GaPO4 (I-4)
functional: DFT (PBE)
calculated least direct gap: 4.88 eV
experiment: GaPO4 (P3121): band gap = 7.1 eV

intermetallic Li$_{3}$Rh$_{3}$In$_{2}$ (Pn-3m, no. 224)
functional: r2SCAN meta-GGA
formation energy: -0.42 eV per atom

CsNiInF6 (Imma)
functional: r2SCAN+U
calculated least direct gap: 3.87 eV

Cd$_{2}$P$_{3}$Cl (C2/c, no. 15)
functional: r2SCAN meta-GGA
density: 4.32 g/cm³
energy above competing phases: 1 meV/atom
cohesive energy: 2.76 eV/atom

VC (vanadium carbide) (P6$_{3}$/mmc, no. 194)
functional: r2SCAN meta-GGA
density: 5.88 g/cm³
energy above competing phases: 110 meV/atom
cohesive energy: 6.64 eV/atom
states at Fermi level: 0.58 per eV per atom
experiment: VC (NaCl type, Fm-3m): cohesive energy = 6.875 eV per atom; VC (face-centred cubic, Fm-3m): density = 5.77 g/cm³

NiAl2O4 (Imma)
functional: r2SCAN+rVV10
density: 4.55 g/cm³
energy above competing phases: 18 meV/atom
cohesive energy: 6.14 eV/atom
experiment: NiAl2O4 (Fd-3m): density = 4.45 g/cm³ (293 K)

La$_{5}$CuGe$_{3}$ (lanthanum copper germanide) (P6$_{3}$/mcm, no. 193)
functional: r2SCAN meta-GGA
formation energy: -0.68 eV per atom

Ba$_{3}$CdZr$_{4}$O$_{12}$ (barium cadmium zirconium oxide) (R3, no. 146)
functional: r2SCAN meta-GGA
density: 6.25 g/cm³
cohesive energy: 6.54 eV/atom